First-principles data

In2GaAlSb4 (P3m1), -2.4% biaxial strain in the (0001) plane by PET-MAD-S 1.6 (machine-learned potential) (remark: without LO-TO splitting) => highest-frequency Γ mode without LO–TO splitting 320 1/cm
FeIr3 (No. 221) by CHGNet 0.3.0 (machine-learned potential) (remark: not the ground state; without LO-TO splitting) => highest-frequency Γ mode without LO–TO splitting 115 1/cm
Y2CuGa8 (No. 123) by PET-OMat-S (machine-learned potential) (remark: without LO-TO splitting) => highest-frequency Γ mode without LO–TO splitting 210 1/cm
Pb3CdSeTe3 (No. 47), -1.2% uniaxial deformation along [010] by PET-OMat-S (machine-learned potential) (remark: without LO-TO splitting) => highest-frequency Γ mode without LO–TO splitting 119 1/cm
Zr2Ni (No. 140), under 4 GPa pressure by EAM (force field) (remark: without LO-TO splitting) => highest-frequency Γ mode without LO–TO splitting 278 1/cm
Zn2SnSiO6 (No. 146) by rigid-ion Morse (force field) (remark: without LO-TO splitting) => highest-frequency Γ mode without LO–TO splitting 860 1/cm
wurtzite CdSe by DFT-PBEsol (remark: without LO-TO splitting) => highest-frequency Γ mode without LO–TO splitting 186 1/cm
GaAl2PAs2 (I-4m2), +3% biaxial strain in the (001) plane by GFN1-xTB (tight binding) (remark: without LO-TO splitting) => highest-frequency Γ mode without LO–TO splitting 370 1/cm
metacinnabar (HgS) by DFT-r2SCAN (remark: without LO-TO splitting) => highest-frequency Γ mode without LO–TO splitting 157 1/cm; vs experiment: HgS (F-43m): highest zone-centre phonon 177 cm⁻¹ (film, optical spectra)
LaScO3 (No. 140) by DFT-PBE (remark: without LO-TO splitting) => highest-frequency Γ mode without LO–TO splitting 716 1/cm
B20 CoSi, +1% biaxial strain in (001), no Poisson relaxation by GFN1-xTB (tight binding) (remark: without LO-TO splitting) => highest-frequency Γ mode without LO–TO splitting 394 1/cm; vs experiment: unstrained CoSi (B20 cubic, P213): highest zone-centre phonon 423.4 cm⁻¹ (single crystal, 40 K, inelastic neutron scattering)
MgZnSn2O6 (No. 146) by r2SCAN+rVV10 (remark: without LO-TO splitting) => highest-frequency Γ mode without LO–TO splitting 642 1/cm